Computed values

r²SCAN predicts that TaZrN (space group P4/nmm, tetragonal) has a mean atomic volume of 15 Å³ per atom.

As measured, Cu (Fm-3m) has a volume of 11.81 Å³/atom (diffraction). r²SCAN predicts that Cu (space group Fm-3m) has a mean atomic volume of 11 Å³ per atom.

PET-MAD-S 1.6 (machine-learned potential) predicts that SrIn2SbP (space group P6_3mc, hexagonal) has a mean atomic volume of 30 Å³ per atom.

PET-OMat-S (machine-learned potential) predicts that AgAu4Sb (space group P-6m2, hexagonal) has a mean atomic volume of 19 Å³ per atom.

GGA-PBE gives PbZnTe2 (space group R-3m, rhombohedral) a mean atomic volume of 29 Å³ per atom.

DFT-LDA gives Al2S3 (space group R-3c, rhombohedral) a mean atomic volume of 17 Å³ per atom.

GGA-PBEsol predicts that HfVO4 (space group P21/c) has a mean atomic volume of 11 Å³ per atom.

PBE+SOC predicts that Zr3TiO8 (space group I-42m) has a mean atomic volume of 11 Å³ per atom.

SevenNet-l3i5 (machine-learned potential) gives Bi2Se (space group P-3m1, trigonal) (ε_biax = +1.2% in the (10-10) plane) a mean atomic volume of 33 Å³ per atom.

r²SCAN predicts that ordered CdSe0.8Te0.2 (space group I-4m2, tetragonal) has a mean atomic volume of 30 Å³ per atom.

GGA-PBE predicts that Zn2NiO3 (space group P-3m1, trigonal) has a mean atomic volume of 10 Å³ per atom.

GGA-PBEsol gives LiPd4CuAl2 (space group R-3m, rhombohedral) a mean atomic volume of 13 Å³ per atom.

GFN1-xTB (tight binding) predicts that ordered Ga0.2Al0.8P (space group Imm2, orthorhombic) has a mean atomic volume of 22 Å³ per atom.

PET-OMAD-S (machine-learned potential) predicts that SiSn (space group P63mc) has a mean atomic volume of 27 Å³ per atom.

WC gives Cs4PdNiSb4 (space group C2/m) a mean atomic volume of 37 Å³ per atom.

PET-OMAD-S (machine-learned potential) predicts that HfTiO4 (space group Pmn21) (+2.25% biaxial strain in the (001) plane) has a mean atomic volume of 19 Å³ per atom.

PET-OMAD-S (machine-learned potential) gives TaW3 (space group Pm-3n, cubic) (ε_biax = +1% in the (110) plane) a mean atomic volume of 17 Å³ per atom.

GGA-PBEsol predicts that ordered Hf0.25Zr0.75O2 (space group I-42m, tetragonal) has a mean atomic volume of 11 Å³ per atom.

MACE-MPA-0 (machine-learned potential) gives PrYAl4 (space group F-43m, cubic) (ε_biax = +1% in the (001) plane) a mean atomic volume of 22 Å³ per atom.

GGA-PBEsol gives SnGeN2 (space group Ima2) (+1% biaxial strain in the (001) plane) a mean atomic volume of 14 Å³ per atom.

AM05 predicts that BaSbBr (space group Fdd2) has a mean atomic volume of 38 Å³ per atom.

optB86b-vdW gives PtNiSi2 (space group Pmc2_1, orthorhombic) a mean atomic volume of 14 Å³ per atom.

GFN1-xTB (tight binding) gives AlB5P6 (space group Amm2, orthorhombic) (P = 1.5 GPa) a mean atomic volume of 16 Å³ per atom.

GGA-PBEsol gives Si3C (space group P-4m2, tetragonal) a mean atomic volume of 15 Å³ per atom.